First-principles data

With an optimally tuned hybrid with spin-orbit coupling, we obtain for NaLiMgSiTe4 in Pc, No. 7 a calculated band gap of 3.13 eV.
With r²SCAN+rVV10, we obtain for Ba5La3Sb6 in Pc, No. 7 a net moment of 0.00 μB/atom.
With r²SCAN, we obtain for K8Zn8Mo12O47(O2) in P1, No. 1 a hole self-trapping energy of 1.48 eV and a depth of the self-trapped hole's level of 3.19 eV.
Calculations on 2H-WS2 in P63/mmc, No. 194 with r²SCAN+rVV10 yield a volume of 18.1 Å³/atom. Experimentally, WS2 (P63/mmc) has a volume of 17.68 Å³/atom (diffraction).
Calculations on KCo2O4 in Pmmn, No. 59 with r²SCAN+U yield a bulk modulus of 95 GPa.
Calculations on Cd3Zn7Cl16 in P21/m, No. 11 with r²SCAN+rVV10 yield a shear modulus of 10 GPa and a Young's modulus of 26 GPa.
Calculations on ScAlTe3Cl in P-3m1, No. 164 with r²SCAN+D4 yield a net moment of 0.00 μB/atom.
With r²SCAN, we obtain for a H interstitial defect in Ca4La6IrPd39Al10 in Pmmm, No. 47 a binding energy of one added H atom of 0.71 eV and a volume that one added H atom takes up of 3.3 Å³.
Calculations on Sr3InN3 in P63/m, No. 176 with r²SCAN yield a bulk modulus of 68 GPa.
Calculations on LuCuSeS in P3m1, No. 156 with PBEsol yield a volume of 20.3 Å³/atom.
Calculations on La5Al3Ge3O18 in P-1, No. 2 (ion: Cu, by: interstitial, directions: 1) with HSE06 (on a learned potential's structures, which DFT didn't relax again where its forces were small, with any size correction from that potential's own relaxations, and in HSE06's lattice) yield a migration barrier for interstitial Cu along the easiest path, by HSE06 of 5.91 eV.
With r²SCAN, we obtain for the (21-30) wurtzite BP surface a surface energy of 1.73 J/m2.